Compound & Space group & Theory & Remark & Net moment [μB per atom] & measured \\
\hline
Ta2BC & Cmcm & DFT (r2SCAN) & - & 0.00 & - \\
Cd2GaTaN4 & I-42m & DFT (r2SCAN) & - & 0.00 & - \\
Sr2Sb2O7 & Fd-3m & DFT (r2SCAN) & - & 0.00 & - \\
Ti5Mo3 & Pmm2 & DFT (r2SCAN) & - & 0.00 & - \\
Nb2Ni5Cu & P4/mmm & DFT (r2SCAN) & - & 0.00 & - \\
HfMnP & Pnma & DFT (r2SCAN) & - & 0.69 & saturation moment per atom 0.6667 μB (orthorhombic TiNiSi-type, 2 K, magnetometry) \\
LuYAl2O6 & Pmc2_1 & DFT (r2SCAN) & - & 0.00 & - \\
Ti3Nb2N6 & Cmmm & DFT (r2SCAN) & - & 0.00 & - \\
RuTaO5 & P2/c & DFT (r2SCAN) & - & 0.00 & - \\
BaPd & Fm-3m & r2SCAN+rVV10 & - & 0.00 & - \\
Co2RhPd2 & I4/mmm & DFT (r2SCAN) & - & 1.18 & - \\
Ti5AlGeSi8 & P-1 & DFT (r2SCAN) & - & 0.00 & - \\
BaSr3Te4 & Pm-3m & hybrid DFT (HSE06) & - & 0.00 & - \\
Fe2Pd5Pt2 & C2/m & DFT (r2SCAN) & - & 1.04 & - \\
Sr3NTe & Pm-3m & DFT (r2SCAN) & - & 0.00 & - \\
Ga2SeS & Pmn21 & r2SCAN+rVV10 & - & 0.00 & - \\
LaYPd2As2O2 & P4mm & DFT (r2SCAN) & - & 0.00 & - \\
CsRbSn2I6 & Pmc21 & r2SCAN+rVV10 & - & 0.00 & - \\
Bi12GeO20 & I23 & r2SCAN+rVV10 & - & 0.00 & - \\
Ni3Ga2GeO8 & P2_13 & r2SCAN+U & the magnetic order is undecided & 0.00 & - \\
Al2TiV3O8 & R-3m & DFT (r2SCAN) & the magnetic order is undecided & 0.11 & - \\
Mg6AsPN2 & Imm2 & r2SCAN+rVV10 & - & 0.00 & - \\
Th2ZrN3 & P-3m1 & DFT (r2SCAN) & - & 0.00 & - \\
Mg4Ta6GeC8 & P2/m & DFT (r2SCAN) & - & 0.00 & - \\